DFT results

PET-OMat-S (machine-learned potential) predicts that HfSi5N8 (I-4) (+3% biaxial strain in the (001) plane) has a volume of 10.9 Å³/atom.
MACE-MPA-0 (machine-learned potential) predicts that MnCu4Hg5 (P4/mmm) (+2.4% biaxial strain in the (001) plane) has a volume of 17.2 Å³/atom.
PBEsol+DMFT gives Co3AlS4 (I-42m, #121) a largest lasting moment of a d shell in the paramagnet of 2.015 μB and a largest instantaneous moment of a d shell of 2.167 μB.
mBEEF predicts that Au2CuSn4 (C2/m, #12) (at 1 GPa) has a calculated band gap of 0.00 eV.
PBE0 gives InGa2BP4 (P-42m, #111) a calculated band gap of 1.98 eV.
HLE17 gives ordered Cd0.75Hg0.25S0.25Se0.75 (P3m1, #156) a hole mass (harmonic mean over directions) of 0.332 m_e.
HSE06 predicts that lithium niobite (LiNbO2) (-3.6% uniaxial strain along [11-20]) has a lattice constant a of 2.886 Å, a lattice constant c of 10.46 Å, a density of 5.945 g/cm³, a mean distance to the nearest neighbour of 2.074 Å, a shortest distance from O to its first shell of neighbours of 2.066 Å and a longest distance from O to its first shell of neighbours of 2.152 Å. In the lab, unstrained LiNbO2 (P63/mmc) shows a = 2.921, c = 10.459 Å (diffraction).
PBEsol+D3 gives rutile MgF2 (-3% biaxial strain in the (001) plane) a mean in-plane stress, positive in tension of -6.270 GPa.
AM05 gives MnPt7 (I4/mmm, #139) (+1.5% uniaxial strain along [110]) a magnetic moment of 0.54 μB/atom.
PET-MAD-S 1.6 (machine-learned potential) predicts that Cd4S3Te (Cmmm) has a formation energy of -0.61 eV/atom.
MGGAC predicts that YUO4 (P4/mmm, #123) (+1.6% biaxial strain in the (001) plane) (remark: doubtful) has a density of states within about 0.2 eV of the Fermi level of 0.153 states/eV per atom and a spin polarisation near the Fermi level of 100 %.
r2SCAN predicts that a two-dimensional structure of PbI2 (+1% biaxial strain in its plane) has a hole mass (harmonic mean over directions) of 1.361 m_e, an energy relative to the unstrained cell of 0.695 meV/atom and a mean in-plane stress, positive in tension of 0.192 N/m.